crystal	symmetry	theory	remark	volume [Å³ per atom]	expt.
Sc2C	P-3m1	rev-vdW-DF2	-	17.7	-
Ir2Si	Pnma	rev-vdW-DF2	-	13.7	-
hexagonal TaB2	-	rev-vdW-DF2	-	9.2	volume = 8.93 Å³/atom (diffraction)
Zr7P4	C2/m	rev-vdW-DF2	-	18.5	-
tetragonal ZrAl3	-	rev-vdW-DF2	-	17.4	volume = 17.34 Å³/atom (diffraction)
Ta5P3	Pnma	rev-vdW-DF2	-	15.6	volume = 15.42 Å³/atom (diffraction)
Hf5Si3	P6_3/mcm	rev-vdW-DF2	-	18.3	-
WCl3	R-3	rev-vdW-DF2	has imaginary modes; open d shells are described poorly without a U	22.8	-
Hf5Si4	P4_12_12	rev-vdW-DF2	-	17.7	-
VBr2	C2/m	rev-vdW-DF2	open d shells are described poorly without a U	24.9	-
NiO2	R-3m	rev-vdW-DF2	-	10.9	-
body-centered cubic Mo	-	rev-vdW-DF2	-	15.6	volume = 15.58 Å³/atom (diffraction)